[r2SCAN] Cd2HgSTe2 (Imm2), +0.8% uniaxial strain along [001]: lattice constant a = 4.497 Å, lattice constant b = 4.497 Å, lattice constant c = 18.98 Å, density = 6.166 g/cm³, mean distance to the nearest neighbour = 2.714 Å, shortest distance from Te to its first shell of neighbours = 2.816 Å
[PBE] Co4Fe2PbSi (R-3m), under biaxial strain of +0.5% in the (0001) plane: lattice constant a = 4.060 Å, lattice constant c = 21.44 Å, density = 9.484 g/cm³, mean distance to the nearest neighbour = 2.378 Å, shortest distance from Si to its first shell of neighbours = 2.256 Å, longest distance from Si to its first shell of neighbours = 2.454 Å
[PBEsol] MnNaSb (P4/nmm), +1% strain applied along the [110] axis: lattice constant a = 4.332 Å, lattice constant c = 7.385 Å, density = 4.786 g/cm³, mean distance to the nearest neighbour = 2.857 Å, shortest distance from Sb to its first shell of neighbours = 2.689 Å, longest distance from Sb to its first shell of neighbours = 2.689 Å; vs observed: unstrained MnNaSb (Cu2Sb type, P4/nmm): a = 4.478, c = 7.557 Å, density 4.39 g/cm³ (measured density)
[PBE] Bi3O7Sb (P-1): lattice constant a = 6.706 Å, lattice constant b = 7.048 Å, lattice constant c = 7.713 Å, density = 8.406 g/cm³, mean distance to the nearest neighbour = 2.094 Å; vs observed: a = 6.604, b = 7.015, c = 7.605 Å (295 K, synchrotron and neutron powder diffraction, on the paper's own axes)
[PBE] Al2HfO6Pb (I-42m), pressurized to 10 GPa: lattice constant a = 5.171 Å, lattice constant c = 7.541 Å, density = 8.821 g/cm³, mean distance to the nearest neighbour = 1.982 Å, mean distance from the Hf site to its 4 nearest neighbours = 2.100 Å
[rev-vdW-DF2] C3GeSi3Sn (P3m1), pressurized to 1.5 GPa: lattice constant a = 3.082 Å, lattice constant c = 13.61 Å, density = 4.625 g/cm³, mean distance to the nearest neighbour = 2.004 Å, shortest distance from Ge to its first shell of neighbours = 2.487 Å, longest distance from Ge to its first shell of neighbours = 2.487 Å
[PBE+D3(BJ)] ordered TlGaS0.75Se1.25 (P3m1): lattice constant a = 3.878 Å, lattice constant c = 32.31 Å, density = 6.265 g/cm³, mean distance to the nearest neighbour = 2.557 Å, shortest distance from Se to its first shell of neighbours = 2.513 Å, longest distance from Se to its first shell of neighbours = 2.681 Å
[PBE] Ge2SeSnTe2 (Imm2), under biaxial strain of +3.6% in the (001) plane: lattice constant a = 4.367 Å, lattice constant b = 6.302 Å, lattice constant c = 12.96 Å, density = 5.567 g/cm³, mean distance to the nearest neighbour = 2.858 Å, shortest distance from Ge to its first shell of neighbours = 2.851 Å
[r2SCAN] β-tin Ge: lattice constant a = 5.129 Å, lattice constant c = 2.835 Å, density = 6.470 g/cm³, mean distance to the nearest neighbour = 2.661 Å; vs observed: Ge (diamond cubic, Fd-3m): density 5.323 g/cm³ (293 K)
[PBEsol] GeSi3O8 (Fmm2): lattice constant a = 5.335 Å, lattice constant b = 12.78 Å, lattice constant c = 13.03 Å, density = 2.130 g/cm³, mean distance to the nearest neighbour = 1.620 Å
[PBEsol] TaNbVN3 (P-6): lattice constant a = 5.085 Å, lattice constant c = 2.813 Å, density = 9.670 g/cm³, mean distance to the nearest neighbour = 2.043 Å, shortest distance from V to its first shell of neighbours = 2.067 Å, longest distance from V to its first shell of neighbours = 2.067 Å
[PBEsol] MgMnTe2 (Cm), +0.75% uniaxial strain along [001]: lattice constant a = 7.645 Å, lattice constant b = 4.483 Å, lattice constant c = 7.342 Å, density = 4.414 g/cm³, mean distance to the nearest neighbour = 2.701 Å, shortest distance from Te to its first shell of neighbours = 2.678 Å